First-principles data

## orthorhombic Hf3Si3As2Te in Pnma
r2SCAN results
bulk modulus K: 118 GPa

## orthorhombic MoNiPd in Pmmn, (001) facet, no spin
r2SCAN results
vacuum work function: 4.98 eV

## Ag2GeS3 in Pnnm
HSE06 results
calculated E_gap: 2.04 eV
experiment: Ag2GeS3 (Cmc21): band gap = 2.04 eV (powder, UV-vis diffuse reflectance)

## La7Cu6RhO21 in R-3
HSE06 results
calculated E_gap: 1.16 eV

## rhombohedral Tm2CS in R-3m
r²SCAN+rVV10 results
remark: 4f moments left out
net magnetic moment μ: 0.00 μB per atom

## In2Ti2Nb2N3 in R-3m
r2SCAN results
E_f: -1.17 eV atom⁻¹

## rhombohedral K3CuTe2 in R-3c
HSE06 results
net magnetic moment μ: 0.00 μB per atom

## hexagonal Sc3Hf2B4N3 in P63mc, (10-16) facet
PBEsol results
surface energy: 2.82 J m-2

## orthorhombic Ca2LaGeS4Cl3 in Cmc21
HSE06 results
calculated direct gap Eg^dir: 3.77 eV
calculated fundamental gap including spin–orbit effects: 3.56 eV

## hexagonal Ca2TiO3 in P63/mmc
r2SCAN results
G-modulus: 99.5 GPa
Young modulus: 240 GPa

## AgNbO3 in P4mm
HSE06 results
calculated direct gap Eg^dir: 3.16 eV
experiment: AgNbO3 (Pbcm): band gap = 2.8 eV (polycrystal, UV-vis absorption)

## monoclinic V4WC4 in P21/c
r2SCAN results
average volume per atom: 10.1 Å3/atom

## orthorhombic Nd11Ni4In9 in Cmmm
r2SCAN results
G-modulus: 31 GPa
Young modulus: 80 GPa

## rhombohedral Ba2PbZrO6 in R-3, neutral Va_{O}
r²SCAN with the RPA's correction results
oxygen vacancy energy E_vac with the random-phase approximation (RPA) correction: 3.62 eV

## monoclinic Rb3Ca2SbO6 in C2/m
HSE06 results
calculated E_gap: 4.31 eV

## hexagonal GaAl6Sb7 in P63
DD-r²SCANH with spin-orbit coupling results
calculated E_gap: 1.43 eV

## rhombohedral CoGeTe in R3
r2SCAN results
average volume per atom: 18.7 Å3/atom

## orthorhombic Y11Ga20SbO48 in F222
r²SCANh results
E_f: -2.75 eV atom⁻¹

## zinc-blende AlAs in F-43m
r2SCAN results
average volume per atom: 22.9 Å3/atom
experiment: volume = 22.67 Å³/atom (diffraction)

## tetragonal HfNb3Se2 in P4mm, (001) facet
r²SCAN+rVV10 results
surface energy: 0.27 J m-2

## monoclinic Ba24RhSb5I30 in C2/m, (20-1) facet
r2SCAN results
surface energy: 0.17 J m-2

## tetragonal BaCo2Ge2 in I4/mmm
r2SCAN results
E_f: -0.33 eV atom⁻¹

## Zr2Ti19Al39 in Pmmm, (100) surface
r2SCAN results
surface energy: 1.91 J m-2

## orthorhombic TiO(TeO3) in Pnma
r²SCAN+D4 results
calculated density: 4.74 g/cm³
ΔE vs. competing phases: 45 meV per atom

## orthorhombic ScGe2 in Cmcm
PBEsol results
calculated E_gap: 0.00 eV
experiment: band gap = 0 eV (a metal, no gap)

## orthorhombic RuTeSe in Pbca, (010) facet
r2SCAN results
surface energy: 0.87 J m-2

## rhombohedral Lu21In6HfN28 in R-3
r2SCAN results
E_f: -1.60 eV atom⁻¹

## rhombohedral SrNi4O8 in R-3m, (01-18) facet
r²SCAN+U results
surface energy: 0.88 J m-2

## monoclinic ordered Sr0.5Ca0.5YSc2Si2S2 in P21/m
r2SCAN results
G-modulus: 59 GPa
Young modulus: 144 GPa

## Cu2W2O7 in P-1
r2SCAN results
calculated density: 6.79 g/cm³
ΔE vs. competing phases: 91 meV per atom
crystal binding energy relative to isolated atoms: 5.70 eV atom⁻¹

## orthorhombic Sn2Si15 in P2221
r²SCAN+rVV10 results
net magnetic moment μ: 0.00 μB per atom

## CrB-type YCo
r²SCAN+rVV10 results
net magnetic moment μ: 0.00 μB per atom
experiment: YCo (amorphous): saturation moment per atom = 0.3 μB (film, 4.2 K)